First-principles data

| Crystal | Space group | System | experiment | Theory | Remark | Result |
|---|---|---|---|---|---|---|
| LiGdOS | No. 129 | (001) in-plane biaxial strain of -0.5% | - | MACE-MPA-0 (machine-learned potential) | - | strain energy E_s 0.459 meV/atom; mean biaxial stress (tension positive) -0.907 GPa |
| Ba₂Mn₂Bi₂O | No. 194 | - | - | DFT (r2SCAN) | not the ground state | density of states N(E) averaged over approximately E_F ± 0.4 eV 0.084 states/eV per atom; spin polarization near the Fermi level -14.20 %; largest single-site spin moment (m_max) 3.807 Bohr magnetons |
| Cd₂HgTe₃ | No. 21 | (001) in-plane biaxial strain of +3% | - | PET-OMAD-S (machine-learned potential) | - | volume per atom 34.9 Å³ per atom |
| wurtzite GaN | No. 186 | - | band gap = 3.45 eV (298 K, direct) | B3LYP | - | calculated bandgap energy 3.37 eV |
| Pb₂ZrSnSe₆ | No. 8 | +2.25% shear, axes [100] and [010] | - | DFT-PBE | - | directional harmonic mean hole mass ⟨1/m_h*⟩⁻¹ 1.162 m_e |
| MnCrGa₂ | No. 225 | +2.25% shear, axes [110] and [001] | - | DFT (LDA) | doubtful | density of states N(E) averaged over approximately E_F ± 0.2 eV 0.734 states/eV per atom |
| Ta₂WS₆ | No. 8 | (001) in-plane biaxial strain of +1% | - | PBE+D3(BJ) | - | volume per atom 18.5 Å³ per atom |
| alpha-PbO₂ | - | - | PbO2 (β, P42/mnm): optical gap = 1.7 eV | TPSS | - | calculated bandgap energy 0.00 eV |
| chalcopyrite CuInSe₂ | No. 122 | under 2 GPa | CuInSe2 (I-42d) at ambient pressure: volume = 24.26 Å³/atom (diffraction) | SevenNet-l3i5 (machine-learned potential) | - | volume per atom 24.6 Å³ per atom |
| ScInAl₂N₄ | No. 6 | - | - | DFT-PBE | - | shortest N–X distance (X in the first shell) 1.889 angstrom; longest N–neighbour distance in the first coordination sphere 2.196 angstrom |
| Mn₄N | No. 221 | (111) in-plane biaxial strain of +1.2% | unstrained Mn4N (ε, Pm-3m): ordered moment = 3.85 μB (for Mn, 77 K, corner site Mn I (0,0,0), neutron diffraction) | DFT-PBE | doubtful | density of states at the Fermi level 1.075 states/eV per atom; spin polarization near the Fermi level 62.14 %; largest single-site spin moment (m_max) 3.180 Bohr magnetons |
| Zr₃Mo₃GaSn | No. 146 | - | - | SevenNet-l3i5 (machine-learned potential) | - | G_VRH 53.65 GPa; modulus of elasticity (Hill average) 143.9 GPa; C11 212.7 GPa; C12 109.9 GPa; C13 122.8 GPa; C33 223.4 GPa |